Compound; Space group; System; Theory; Calculated minimum direct energy gap [eV]; observed
BCT-ZnO; -; -; GW (G₀W₀@PBE); 1.874; ZnO (P63mc): band gap 3.3 eV (298 K)
KBiHf2O6; #25; P = 5 GPa; HSE06@PBE; 5.179; -
Sn4S5Se3; #156; -; HSE06 hybrid DFT; 1.653; SnS1.25Se0.75 (alloy, P-3m1): optical gap 1.71 eV (300 K, piezoreflectance)
MgGa2GeN4; #82; (110) biaxial strain, ε_∥ = +3%, ε_⊥ = 0; PBE0@PBE; 3.275; -
Zn4CdS5; #119; -; HSE06 hybrid DFT; 3.067; Zn4CdS5 (alloy, F-43m): band gap 3.25 eV (film, 190 nm, optical absorption)
TaIrO4; P21/c; at 10 GPa; DFT (PBEsol); 0.778; -
RbCdGeAs2; #2; under uniaxial strain of -3.6% in the [100] direction, other dimensions fixed; HSE06@PBE; 1.347; -
LaAs3O8; #8; P = 3 GPa; r2SCAN+D3(BJ); 1.965; -